Calculated properties

formula	space group	case	measured	functional	remark	result
RbKBrI	P4/mmm	-	-	PET-OMAD-S (machine-learned potential)	-	B$_{0}$ 12 GPa
TaNbRu2	P4mm	at 2 GPa	-	PBEsol	doubtful: the average over energy may be far from the value at the Fermi level itself, and can even change the other way	electronic DOS in a window of about ±0.4 eV centered on the Fermi energy 0.855 states/eV per atom
ordered Si$_{0.5}$Sn$_{0.5}$	Fm-3m	-	-	PBE	-	cell volume per atom 23 Å3/atom
Ga4TeSe2S	P3m1	-	-	PBE+D3(BJ)	-	elastic tensor component C$_{13}$ 10.58 GPa; elastic tensor component C$_{33}$ 37.28 GPa; elastic tensor component C$_{44}$ 9.61 GPa; ν$_{H}$ 0.244
PbI2	-	sheet, -1% biaxial strain in its plane	-	PBEsol	without LO-TO splitting	highest Γ-point phonon frequency 126 1/cm
ordered Zr$_{0.5}$Hf$_{0.5}$O$_{2}$	P-4m2	+2% biaxial strain in the (001) plane	-	HSE06@PBE	-	calculated lowest direct bandgap 5.980 eV
ordered Al$_{0.5}$In$_{0.5}$N	Cm	on the lattice of InGaN2	-	PBE	-	mean NN distance 2.005 Å; Al-site bond length averaged over the 4 nearest neighbours 1.981 Å
Ga$_{2}$ScAlO$_{6}$	P1	+1% biaxial strain in the (100) plane	-	PBEsol	doubtful	harmonic mean of the directional hole effective masses 3.311 m_e
HfOs	Pm-3m	-	volume = 16.99 Å³/atom (diffraction)	PBE	-	cell volume per atom 17 Å3/atom
CrTaSe$_{4}$	-	isolated sheet, +1.6% uniaxial strain along a shortest lattice vector	-	HSEsol	-	calculated band gap E$_{g}$ 0.0 eV
GeSb$_{2}$SeTe$_{3}$	-	isolated sheet, +1% uniaxial strain along a shortest lattice vector, other dimensions held	-	GLLB-SC	-	effective mass of electrons 0.12 m_e
Cu$_{2}$AlGaO$_{4}$	P-3m1	-	CuAl0.5Ga0.5O2 (alloy, R-3m): band gap = 2.84 eV (optical absorption)	HSE06	-	calculated band gap E$_{g}$ 2.1 eV